Q: What does DFT (PBEsol) give for MgIn₂ZrN₄ (Pmm2)?
A: The V/N is 14.0 Å^3/atom.

Task: estimate the DFT-LDA result for MoAlF6 (Fm-3m).
Answer: magnetization M 0.38 μ_B/atom

Q: What does PET-OMat-S (machine-learned potential) give for PdCo₂Pt₅Ni₂ (P2/m) (-1% uniaxial deformation along [100])?
A: The V/N is 13.8 Å^3/atom.

Q: What does DFT (PBEsol) give for Ti₈GaN₄ (I4/m)?
A: The D(E) averaged from about 0.4 eV below to about 0.4 eV above EF is 0.551 states/eV per atom.

Task: estimate the AM05 result for YSb₂ (P4/nmm) (remark: doubtful: it includes the strain energy of another functional's geometry).
Answer: E_form -0.72 eV/atom

Q: What does HSE06 hybrid DFT give for Cr₆InP (Pm3̄) (at the lattice parameters of Cr₆AlP)?
A: The Poisson's ratio (Voigt–Reuss–Hill average) is 0.309, the longitudinal wave velocity of the polycrystalline aggregate is 7.631 km/s, the shear sound speed (polycrystalline) is 4.009 km/s and the θD^el is 598.9 K.

Q: What does SCAN+rVV10 give for BaSi4O9 (C2)?
A: The V/N is 11.3 Å^3/atom.

Q: What does r2SCAN+rVV10 give for Ti₂Nb₄Ni₉ (C2/m)?
A: The D(E) averaged from about 0.4 eV below to about 0.4 eV above EF is 0.910 states/eV per atom.

Task: estimate the LDA (VWN) result for HfOs₄Zn₂Ge (P4/mmm).
Answer: D(E) averaged from about 0.2 eV below to about 0.2 eV above EF 0.836 states/eV per atom

Q: What does MS-B86bl give for PtPd₂Tl (P4/mmm) ((001)-plane biaxial strain: +0.8%)?
A: The D(E) averaged from about 0.2 eV below to about 0.2 eV above EF is 0.845 states/eV per atom and the average vF is 3.336 10⁵ m/s.

Q: What does r2SCAN meta-GGA give for MnFePt₃Ni₃ (C2/m)?
A: The E_form is -0.34 eV/atom.

Task: estimate the HSE06 hybrid DFT result for AuAgS4 (P2/c) (+2% biaxial strain in the (001) plane).
Answer: distance from sulfur to the furthest atom in its first coordination sphere 2.038 Å and out-of-plane strain normal to (001) -1.249 %

Task: estimate the r2SCAN meta-GGA result for NaAuCl4 (C2/c).
Answer: electron effective mass m* 1.41 m₀

Q: What does r2SCAN meta-GGA give for La2InTe (Cmcm)?
A: The unit-cell parameter a is 4.744 Å, the b is 25.09 Å, the c is 4.544 Å, the density ρ is 6.389 g/cm³, the mean nearest-neighbor separation is 3.170 Å and the minimum In–neighbor distance d_min is 3.033 Å.

Q: What does PET-OMat-S (machine-learned potential) give for ordered HfIrCoIn₀.₅Ga₀.₅ (I4̄)?
A: The Hill shear modulus is 60.15 GPa, the Young's modulus (Voigt–Reuss–Hill average) is 160.9 GPa, the max. Γ phonon freq. (computed cell) is 198.5 cm-1, the relative energy taking the P4̄m2 atomic ordering with 100% unlike-species pairs as zero is 58.69 meV per atom, the Poisson's ratio (Voigt–Reuss–Hill average) is 0.338 and the longitudinal wave velocity of the polycrystalline aggregate is 4.254 km/s.

Task: estimate the HSE06 hybrid DFT result for In4AlP3Sb2 (Imm2) (at 4 GPa).
Answer: V/N 26.4 Å^3/atom

Task: estimate the DFT (PBEsol) result for BaAu2SnSeO3 (P1).
Answer: E_form -1.06 eV/atom

Task: estimate the GFN1-xTB (tight binding) result for CSi₇ (P4̄m2).
Answer: bulk modulus B 107 GPa

Task: estimate the r2SCAN meta-GGA result for La6LuGaO (F-43m).
Answer: density ρ 6.632 g/cm³, mean nearest-neighbor separation 2.775 Å, unit-cell parameter a 10.31 Å and avg. 1NN shell distance (La site) 2.526 Å

Task: estimate the r2SCAN meta-GGA result for Li₇Ni₃ (C2/m) (at the lattice parameters of Pd₇Ni₃).
Answer: mean nearest-neighbor separation 2.514 Å and mean Li-site bond distance (CN = 12) 2.715 Å

Q: What does DFT (PBEsol) give for Fe₆Cu₃PdRu₂ (P4/mmm) (at the lattice parameters of Fe₆Cu₃PdNi₂)?
A: The theoretical band gap Eg is 0.00 eV.

Task: estimate the WC result for CaAl₂ (R3̄m).
Answer: V/N 23.5 Å^3/atom
Measurements on CaAl2 (Fd-3m) find a volume of 21.49 Å³/atom (diffraction).

Task: estimate the r2SCAN meta-GGA result for AgH2OCl (Pmma) (+1% biaxial strain in the (001) plane).
Answer: theoretical band gap Eg 2.02 eV

Q: What does PBEsol+DMFT give for Mn5Ga2Ge (I-4m2) (+1% biaxial strain in the (001) plane) (remark: not the ground state)?
A: The maximum long-time d-shell magnetic moment in the paramagnetic phase is 2.382 μ_B and the maximum short-time (τ = 0) d-shell moment is 2.882 μ_B.

Q: What does SevenNet-l3i5 (machine-learned potential) give for Cu₂ZnSnSe₃Te (Cm)?
A: The V/N is 25.2 Å^3/atom.

Q: What does DFT-LDA give for LaYGeN₂O₂ (P3m1)?
A: The electron effective mass m* is 0.52 m₀.

Task: estimate the mBEEF result for W2N (P42/mnm) (on the lattice of Ti2N).
Answer: D(E) averaged from about 0.2 eV below to about 0.2 eV above EF 0.511 states/eV per atom

Task: estimate the DFT (PBEsol) result for CdAsP (I212121).
Answer: theoretical smallest valence-to-conduction band gap at the same k-point 1.088 eV

Q: What does r2SCAN meta-GGA give for Hf₂TiNi₄Ge₄ (Immm) (+1.6% uniaxial deformation along [010])?
A: The V/N is 14.5 Å^3/atom.

Q: What does HISS+SOC give for C₇H₈O₂Te (P1̄) (remark: doubtful)?
A: The hole effective mass (harmonic mean over directions) is 1.961 m₀.

Q: What does OFR2 give for Zr2Si (P63/mmc)?
A: The V/N is 18.6 Å^3/atom.
Experimentally, Zr2Si (I4/mcm) has a volume of 19.29 Å³/atom (diffraction).

Q: What does DFT (PBEsol) give for SbInF₆ (R3̄) (remark: doubtful)?
A: The hole effective mass (harmonic mean over directions) is 1.442 m₀.